| compound | symmetry | system | lab value | theory | remark | result |
|---|---|---|---|---|---|---|
| monoclinic Hf2S3Se5Sn2 | No. 8 | sheet, thickness 1 layer | - | rev-vdW-DF2 | doubtful | conduction band minimum below the vacuum level 5.28 eV |
| MnFe | P4/mmm | (110) surface, 8.6 Å film | - | BLYP | doubtful | work function φ 4.47 eV |
| tetragonal HfSnO4 (hafnium tin oxide) | No. 109 | (110) face, 9.6-Å-thick slab | - | DFT (PBE) | - | conduction band minimum below the vacuum level 5.35 eV |
| cubic intermetallic CoAuCuIn | No. 216 | Al_{Au}, Al doping level: 12.5% | - | DFT-LDA | - | a 6.068 angstrom; mean distance between the dopant and its 8 nearest neighbours 2.510 angstrom; lattice volume change on a per-atom basis -0.651 % |
| tetragonal Al5As2N3 | No. 119 | - | - | SevenNet-0 (machine-learned potential) | doubtful: it relaxed to a cell whose proportions differ from the given one's by over 8% | mean atomic volume 14.7 Å3/atom |
| Cd2ZnS2Se | I-4m2 | (100) surface, 4.1 Å film | - | PBEsol+D3 | doubtful: it includes the strain energy of another functional's geometry | E_surf 0.57 J/m² |
| hexagonal intermetallic Ti12In2GaSn | No. 187 | - | - | DFT (PBE) | - | density of states within about 0.4 eV of the Fermi energy 1.137 states/eV per atom |
| trigonal CuInSSe | No. 156 | Zr_{In}, site fraction 1/9 | - | DFT-LDA | doubtful: it includes the strain energy of another functional's geometry | ΔE_sub -1.01 eV |
| (110) tetragonal intermetallic ScAg2 surface | No. 139 | 10.1-Å-thick slab | - | DFT (PBE) | - | computed VBM–CBM gap 0.00 eV |
| rhombohedral CdSnSb2 (cadmium tin antimonide) | No. 160 | (11-20) face, 6.9-Å-thick slab | - | r2SCAN meta-GGA | doubtful: it includes the strain energy of another functional's geometry | E_surf 0.42 J/m² |
| NaCuCo2O4 | P-1 | - | - | PET-OMAD-S (machine-learned potential) | - | mean atomic volume 9.2 Å3/atom |
| trigonal InSc2N3 (indium scandium nitride) | No. 164 | (10-10) face, 11.2-Å-thick slab | - | DFT-LDA | - | conduction band minimum below the vacuum level 3.77 eV |
| Sb2SeTe2 | R3m | - | Sb2SeTe2 (R-3m): volume 30.32 Å³/atom (302 K, diffraction) | DFT-LDA | - | mean atomic volume 29.2 Å3/atom |
| TiCoSi4 | Amm2 | - | - | MACE-MPA-0 (machine-learned potential) | - | formation energy -0.27 eV per atom |
| NiAl2 | P-3m1 | - | - | DFT-LDA | - | formation energy -0.33 eV per atom |
| tungsten telluride | - | W_{Te} (q = 0) in a sheet, calculated in a cell of 36 atoms | - | HSE06 hybrid DFT | - | computed widest DOS gap near the Fermi level EF 0.640 eV; computed highest occupied to lowest unoccupied eigenvalue gap 0.379 eV; net spin magnetic moment per cell 2 μB; largest local spin magnetic moment μ_spin 1.080 μB |